Computed values

| Compound | Symmetry | Case | expt. | Method | Volume [A^3/atom] |
|---|---|---|---|---|---|
| WMo$_{3}$P$_{6}$Sb$_{2}$ | Cm | - | - | SevenNet-l3i5 (machine-learned potential) | 16.6 |
| LuTaS$_{4}$ | P2/c | - | - | r2SCAN | 21.2 |
| TaW$_{3}$Te$_{8}$ | P$\bar{6}$m2 | - | - | rev-vdW-DF2 | 25.8 |
| Cs3WO8 | I-42m | - | - | PET-OMat-S (machine-learned potential) | 19.9 |
| NbPdSi | Pnma | (010) in-plane biaxial strain of +2.4% | - | PBEsol | 15.1 |
| AgNa$_{2}$VSe$_{4}$ | I$\bar{4}$2m | - | - | HSE06 | 25.3 |
| Ti | Cccm | - | Ti (P63/mmc): volume 17.64 Å³/atom (diffraction) | r2SCAN+SOC | 17.2 |
| SnGeO4 | I41/amd | - | - | rigid-ion Morse (force field) | 11.7 |
| ordered Si$_{0.5}$Ge$_{0.4}$Sn$_{0.1}$ | Imm2 | under 2 GPa pressure | - | PBEsol | 21.8 |
| Pt$_{3}$Cu$_{4}$Sn | C2/m | - | - | r2SCAN | 14.1 |
| FeN$_{3}$O$_{3}$Br | P6$_{3}$mc | under 1 GPa pressure | - | r2SCAN+D3(BJ) | 16.2 |
| Hf3Co2Ni2Si5 | Pmm2 | at 8 GPa | - | SevenNet-l3i5 (machine-learned potential) | 14.8 |
| Ta5Ag3 | C2/m | - | - | MACE-MPA-0 (machine-learned potential) | 17.7 |
| AgBi$_{2}$Sb | Pmmm | - | - | BEEF-vdW | 30.9 |
| ZrV3S5Te3 | P3m1 | - | - | r2SCAN+D3(BJ) | 21.2 |
| MgAl$_{10}$O$_{16}$ | R3m | +1.6% uniaxial deformation along [1$\bar{1}$00] | - | HSE06 | 9.3 |
| Cr$_{2}$Mn | C2/m | (010) in-plane biaxial strain of +3% | - | PBEsol | 11.3 |
| Ta$_{11}$Cr | Cmmm | - | - | MACE-MPA-0 (machine-learned potential) | 17.6 |
| NaLi$_{2}$AgI$_{4}$ | I$\bar{4}$2m | - | - | r2SCAN | 36.2 |
| Ca2Ni3Ga | R-3m | - | - | LDA | 15.1 |
| Si$_{7}$Ge$_{2}$Sn$_{5}$ | R3m | under 2 GPa pressure | - | GFN1-xTB (tight binding) | 25.2 |
| Hf$_{2}$CrMn | Fm$\bar{3}$m | -3% uniaxial deformation along [111] | - | MACE-MPA-0 (machine-learned potential) | 16.1 |
| ZnSnSe$_{3}$ | R$\bar{3}$ | - | - | PBEsol | 24.5 |
| Ba$_{2}$Cu$_{2}$Cd$_{2}$Te$_{5}$ | P1 | under 1.5 GPa pressure | - | HSE06 | 30.8 |
| Ti$_{2}$Zr$_{2}$CN$_{3}$ | R$\bar{3}$m | - | - | rev-vdW-DF2 | 11.0 |
| InCuSc$_{2}$O$_{4}$ | P$\bar{6}$m2 | - | - | MACE-MPA-0 (machine-learned potential) | 13.8 |
| Sc$_{2}$GaSb | Cmcm | - | - | r2SCAN | 22.8 |
| VRu$_{3}$O$_{8}$ | C2/m | under 5 GPa pressure | - | PBEsol | 9.9 |
| FrRb$_{2}$Ag$_{3}$Sb$_{2}$ | R$\bar{3}$m | - | - | PBEsol | 33.6 |
| Sn$_{7}$C$_{3}$ | Cm | - | - | PET-OMAD-S (machine-learned potential) | 23.6 |
| Sc$_{5}$Ag$_{4}$Al | P4/mmm | - | - | LDA | 18.6 |
| ZnY$_{2}$Cu$_{2}$ | P4/mbm | - | - | r2SCAN+D3(BJ) | 19.5 |